Simulation summary

## SbAlP2 in Cm
MACE-MPA-0 (machine-learned potential) results
volume: 24.2 Å³/atom

## Al4TeSe2S in P3, -1% biaxial strain in the (0001) plane
PBE+D3(BJ) results
strain normal to the (0001) plane: 0.496 %

## Mg2C in Fm-3m, #225
GW (G0W0 from PBE) results
calculated band gap: 1.32 eV

## TiMoGeSi3 in C2, #5
GGA-PBEsol results
calculated band gap: 0.00 eV

## Na2HPO4 in P21
GGA-PBEsol results
volume: 11.4 Å³/atom

## monoclinic InSe, biaxially strained by +3.6% in the (001) plane
PET-MAD-S 1.6+D3(BJ) (machine-learned potential) results
volume: 26.4 Å³/atom

## rutile SnO2
GGA-PBE results
hole mass (harmonic mean over directions): 1.464 m_e

## NaTiNBr in R3m
AM05 results
remark: doubtful
density of states within about 0.2 eV of the Fermi level: 0.375 states/eV per atom
spin polarisation near the Fermi level: 46.58 %

## Zn2PBr in R3m, on the lattice of Zn2AsBr
PBE+D3(BJ) results
lowest optical phonon at the zone centre (negative if imaginary): 47.55 cm⁻¹

## V3Sb2 in R-3m, -2% biaxial strain in the (0001) plane
GGA-PBEsol results
density of states within about 0.2 eV of the Fermi level: 0.796 states/eV per atom

## CoCuAl2 in P4/mmm, #123, under 7.5 GPa pressure
GGA-PBEsol results
density of states within about 0.2 eV of the Fermi level: 0.456 states/eV per atom

## TiTaRu2 in P4/mmm, #123
GGA-PBE results
volume: 15.3 Å³/atom

## 1T-HfS2, uniaxial [1-100] strain of -1%
GW (G0W0 from PBEsol) results
calculated band gap: 1.63 eV
experiment: unstrained HfS2 (1T octahedral layered, P-3m1): band gap 1.96 eV

## W2MoO9 in Cmmm, #65
HSE06@PBE results
calculated smallest direct gap: 2.633 eV

## Bi2YLuO6 in P3m1, #156
HSE06@PBE results
calculated smallest direct gap: 3.348 eV

## RbI in P63/mmc, at 1 GPa, started as wurtzite
MACE-MPA-0+D3(BJ) (machine-learned potential) results
volume: 55.5 Å³/atom
experiment: RbI (Fm-3m) at ambient pressure: volume 49.21 Å³/atom (diffraction)